DFT results

HSE06 hybrid DFT gives FrCoF6 [R-3] a cell volume per atom of 19.1 Å³ per atom. r2SCAN meta-GGA predicts that Sc5Ir [C2/m] has a cell volume per atom of 22.2 Å³ per atom. DFT (PBEsol) gives ScZrSnC [P6_3mc] a cell volume per atom of 17.6 Å³ per atom. PET-OMAD-S+D3(BJ) (machine-learned potential) predicts that Sb4Se4TeS [P2/m] has a cell volume per atom of 25.1 Å³ per atom. r2SCAN meta-GGA gives Th2N2Se [P-3m1] a cell volume per atom of 20.3 Å³ per atom. r2SCAN meta-GGA predicts that cadmium metastannate (CdSnO3) [R3c] has a cell volume per atom of 12.4 Å³ per atom. r2SCAN meta-GGA predicts that epsilon-Au3In (at 3 GPa) has a cell volume per atom of 18.0 Å³ per atom. Experiment gives Au3In (Pmmn) at ambient pressure a volume of 17.98 Å³/atom (diffraction). rev-vdW-DF2 gives Sn3Ge4C [P3m1] (at 6 GPa) a cell volume per atom of 23.1 Å³ per atom. r2SCAN meta-GGA predicts that L12 PtAu3 [Pm-3m] has a cell volume per atom of 16.9 Å³ per atom. DFT-LDA gives fluorite-type AuIn2 a cell volume per atom of 22.4 Å³ per atom. Experiment gives it a volume of 22.91 Å³/atom (diffraction). rMS-RPBEl gives CuAl2-type In2Cu a cell volume per atom of 19.6 Å³ per atom. DFT (PBEsol) predicts that palladium diphosphide (PdP2) [C2/c] (-0.8% uniaxial strain along [001]) has a cell volume per atom of 16.4 Å³ per atom. HSE03+SOC gives Ta2VN3 [P-62c] a cell volume per atom of 10.6 Å³ per atom. WC predicts that La2GaAl2Ge [P-6m2] has a cell volume per atom of 23.5 Å³ per atom. PBEsol+D4 gives Al2GaBAs4 [Pmm2] a cell volume per atom of 19.9 Å³ per atom. SG4 gives V3MoRu2 [P4/mmm] a cell volume per atom of 13.5 Å³ per atom. r2SCAN meta-GGA predicts that AuCuGa2O4 [P-6m2] (at 16 GPa) has a cell volume per atom of 10.6 Å³ per atom. PET-OMAD-S (machine-learned potential) gives Nb2Mo3 [R-3m] (at 6 GPa) a cell volume per atom of 15.7 Å³ per atom. DFT (PBEsol) predicts that Sn3Pb2SeTe4 [C2/m] has a cell volume per atom of 31.0 Å³ per atom. HSE06 hybrid DFT predicts that Mg2Cd3Te5 [R3m] (-1% biaxial strain in the (10-10) plane) has a cell volume per atom of 34.3 Å³ per atom. r2SCAN meta-GGA predicts that NaGaAs [C2/m] has a cell volume per atom of 23.2 Å³ per atom. DFT (PBEsol) predicts that SnSTe [F-43m] has a cell volume per atom of 27.9 Å³ per atom. TM gives MoRh [Cmmm] a cell volume per atom of 14.5 Å³ per atom. BEEF-vdW predicts that Hf2Al [Amm2] has a cell volume per atom of 20.4 Å³ per atom. r2SCAN meta-GGA gives Ca2ZnNiRu [Cm] a cell volume per atom of 19.8 Å³ per atom. PET-OMAD-S+D3(BJ) (machine-learned potential) predicts that MgZnSi2N4 [I-4] has a cell volume per atom of 10.2 Å³ per atom. DFT (PBEsol) gives Mg4Pb2Se5S [C2/m] a cell volume per atom of 22.4 Å³ per atom. DFT (PBEsol) predicts that GeSiC2 [P-4m2] (at 2.5 GPa) has a cell volume per atom of 10.9 Å³ per atom. PET-OMAD-S (machine-learned potential) gives MgSn2S2Se [I4/mmm] a cell volume per atom of 22.8 Å³ per atom. r2SCAN meta-GGA predicts that YLu3Zr2P6 [Amm2] (+1.5% biaxial strain in the (010) plane) has a cell volume per atom of 20.8 Å³ per atom. HISS gives GeSi3 [P2/m] a cell volume per atom of 20.5 Å³ per atom. SevenNet-l3i5 (machine-learned potential) predicts that RuRhP [F-43m] has a cell volume per atom of 14.6 Å³ per atom.